Calculated properties

InGa$_2$P$_2$Sb (Cm) / HSE06 / average volume per atom 24.9 Å³ per atom
BaPdO$_3$ (barium palladium oxide) (P6$_3$/mmc) / r²SCAN / average volume per atom 14.8 Å³ per atom
FeSi-type chromium monosilicide / LDA / average volume per atom 11.6 Å³ per atom; vs experiment: volume = 12.33 Å³/atom (diffraction)
Pb4SSe2Te (P2/m), -1.6% biaxial strain in the (001) plane / BEEF-vdW / average volume per atom 31.0 Å³ per atom
Sr$_3$Al$_2$MoO$_9$ (strontium aluminum molybdenum oxide) (P$\bar{3}$m1) / rMS-RPBEl / average volume per atom 11.7 Å³ per atom
GaAl$_2$PAs$_2$ (P3m1), -1.2% biaxial strain in the (0001) plane / HSE06 / average volume per atom 21.6 Å³ per atom
Cd2Si2PSbAs2 (C2) / MACE-MPA-0 (machine-learned potential) / average volume per atom 25.3 Å³ per atom
antimony selenide (P$\bar{3}$m1) / rev-vdW-DF2 / average volume per atom 28.6 Å³ per atom; vs experiment: Sb2Se3 (Pnma): volume = 27.09 Å³/atom (diffraction)
Ga3AlPAs3 (R3m), -2.4% biaxial strain in the (11-20) plane / PET-OMAD-S (machine-learned potential) / average volume per atom 21.4 Å³ per atom
Co$_2$SbAsS$_2$ (P2$_1$), +1% uniaxial strain along [001] / MS1 / average volume per atom 15.6 Å³ per atom
Cs$_2$Rb$_2$K$_3$NaS$_4$ (Fmm2) / PET-OMat-S (machine-learned potential) / average volume per atom 35.1 Å³ per atom
Cu$_2$Ti intermetallic (Cmcm) / PET-OMat-S (machine-learned potential) / average volume per atom 13.4 Å³ per atom
Cs$_3$H$_2$F (P$\bar{3}$m1) / r²SCAN+D3(BJ)+SOC / average volume per atom 29.6 Å³ per atom
Ag$_2$TiCrS$_4$ (silver titanium chromium sulfide) (P2/m) / MACE-MPA-0 (machine-learned potential) / average volume per atom 19.7 Å³ per atom
ZrIr2In (I4/mmm) / r²SCAN / average volume per atom 17.1 Å³ per atom
YZrP$_2$ (yttrium zirconium phosphide) (P4/mmm) / r²SCAN+D3(BJ) / average volume per atom 20.1 Å³ per atom